Simulation summary

Within rev-vdW-DF2, Ga2SbBr (P-6m2) (remark: doubtful) is found to have a lattice constant c of 20.03 Å. CO8Si3 (Fmm2) was studied in SevenNet-l3i5 (machine-learned potential), where its formation energy equals -2.24 eV per atom. Cs4SnS4 (P-43m) (+0.75% uniaxial strain along [110]) was studied in PW91, where its theoretical band gap equals 2.09 eV. Within r²SCAN+D3(BJ)-ATM, MoNbS4 (P-6m2) (biaxial ε_∥ = +3%, (0001) plane) is found to have a volume of 19.9 Å³ per atom. BiLi2NbO6 (Amm2) (under uniaxial strain of +1.5% in the [010] direction) was studied in LAK, where its theoretical band gap equals 0.80 eV. Within GFN1-xTB (tight binding), Si5Sn3 (P-43m) (under uniaxial strain of -2.4% in the [111] direction) is found to have a lowest optical phonon at the zone centre (negative if imaginary) of 20.13 cm⁻¹. O4SbY (I4_1/amd) was studied in MACE-MPA-0 (machine-learned potential), where its bulk modulus equals 117 GPa. AuCuSn2 (P-3m1) was studied in PBEsol, where its density of states within about 0.2 eV of the Fermi level equals 0.321 states/eV per atom. Within HSE06@PBE, MgS2Sn (P4/nmm) (under 6 GPa) is found to have a theoretical smallest direct gap of 1.754 eV. Hg3MgO4 (Amm2) was studied in PBEsol, where its formation energy equals -0.82 eV per atom. NbO6Pb2Zr (Fm-3m) was studied in PBE, where its lattice constant a equals 8.273 Å, its density equals 8.148 g/cm³, its mean distance to the nearest neighbour equals 2.213 Å, its shortest distance from Nb to its first shell of neighbours equals 2.024 Å and its longest distance from Nb to its first shell of neighbours equals 2.024 Å. Ge3O8Si (Cmmm) was studied in r2SCAN, where its hole mass (harmonic mean over directions) equals 1.288 m_e. Y2O3 (yttrium sesquioxide) (R-3c) (biaxial ε_∥ = -0.8%, (11-20) plane) was studied in PBE, where its electron effective mass equals 0.51 electron masses. Ta2WMoS8 (Cm) (+2.4% biaxial strain in the (001) plane, other dimensions held) was studied in rev-vdW-DF2, where its density of states within about 0.4 eV of the Fermi level equals 0.389 states/eV per atom. Within PBE, MgSiN2 (magnesium silicon nitride) (P3m1) is found to have a volume of 11.1 Å³ per atom. Within rev-vdW-DF2, Mo2STe3 (P-3m1) (biaxial ε_∥ = -2.25%, (0001) plane) is found to have a strain normal to the (0001) plane of 1.052 %. Within MACE-MPA-0 (machine-learned potential), Zn3SeTe2 (P-3m1) is found to have a shear modulus (Hill average) of 24.84 GPa, a Young's modulus (Hill average) of 64.73 GPa, an elastic constant C11 of 84.88 GPa, an elastic constant C12 of 39.50 GPa, an elastic constant C13 of 38.07 GPa and an elastic constant C33 of 91.46 GPa. BMo2PW2 (P2_1) (under uniaxial strain of +1% in the [100] direction) was studied in r2SCAN, where its density of states within about 0.4 eV of the Fermi level equals 0.497 states/eV per atom, its energy relative to the unstrained cell equals 1.596 meV/atom and its uniaxial stress, positive in tension equals 3.610 GPa. Within LDA, CN3Nb2Ta2 (Cm) (remark: doubtful: it includes the strain energy of another functional's geometry) is found to have a formation energy of -0.81 eV per atom. Hf2O9Sr3Zr (P4/mmm) (biaxial ε_∥ = -1.5%, (110) plane) was studied in r2SCAN, where its volume equals 13.7 Å³ per atom. Within GW (G0W0 from PBEsol), rutile-type ZrO2 (P42/mnm) (on the lattice of SnO2) is found to have a theoretical smallest direct gap of 5.302 eV. When unstrained ZrO2 (monoclinic, P21/c) is measured, the smallest direct gap is 5.3 eV (electron energy loss spectroscopy). Within r2SCAN, wurtzite magnesium monoxide is found to have a hole mass (harmonic mean over directions) of 1.081 m_e. GeBi2Sb2S7 (P3m1) was studied in rev-vdW-DF2, where its formation energy equals -0.40 eV per atom. CoFeO4Y (P-1) was studied in PBE+U, where its largest spin moment on one atom equals 4.230 μB. Within WC, HfO7Sr3Ti (I4mm) is found to have a hole mass (harmonic mean over directions) of 1.387 m_e. Within PBE, Ca2GeLi (F-43m) is found to have a density of states within about 0.2 eV of the Fermi level of 0.651 states/eV per atom, an elastic constant C11 of 25.18 GPa, an elastic constant C12 of 25.90 GPa and an elastic constant C44 of -3.96 GPa. Ca2CuO6Os (Fm-3m) (fixed LiOsCa2O6 cell) was studied in r2SCAN, where its density of states within about 0.2 eV of the Fermi level equals 0.398 states/eV per atom, its spin polarisation near the Fermi level equals 25.60 % and its largest spin moment on one atom equals 0.976 μB. LiMo2O4 (Fd-3m) was studied in PET-OMat-S (machine-learned potential), where its volume equals 12.7 Å³ per atom. Within HSEsol, ScN (scandium(III) nitride) (P6_3mc) (fixed GaN cell) is found to have a theoretical band gap of 4.03 eV. Experiment gives unstrained ScN (Fm-3m) a band gap of 0.9 eV. Within r2SCAN, Cr3MnTe4 (P2/m) is found to have a magnetic moment of 1.98 μB per atom. Within PBEsol, Al7GaP8 (Pm) is found to have a volume of 20.4 Å³ per atom. HfO8Ti3 (P2/m) (biaxial ε_∥ = -1.5%, (001) plane) was studied in PBE (remark: doubtful), where its electron effective mass equals 0.88 electron masses.